In experiments on HfO2 (P21/c), the volume is 11.53 Å³/atom (diffraction). When anatase HfO2 is calculated with AM05, the cell volume per atom is 13.9 Å^3/atom.

We ran PBE+D3(BJ) on Mg2Zn2SeTe3 (space group No. 6) and found that its cell volume per atom is 28.9 Å^3/atom.

We ran PBEsol on Heusler FeCo2Ge and found that its cell volume per atom is 11.3 Å^3/atom.

When AsP (space group No. 160) is calculated with r2SCAN+rVV10, the cell volume per atom is 19.1 Å^3/atom.

We ran RPBE on HfWO4 (space group No. 65) and found that its cell volume per atom is 12.4 Å^3/atom.

When NbVC (space group P3m1) is calculated with vdW-DF-cx, the cell volume per atom is 12.4 Å^3/atom.

We ran PET-OMAD-S (machine-learned potential) on TaS (space group No. 187) and found that its cell volume per atom is 15.0 Å^3/atom.

When Mg5ZnO6 (space group C2/m) is calculated with PET-OMAD-S (machine-learned potential), the cell volume per atom is 9.4 Å^3/atom.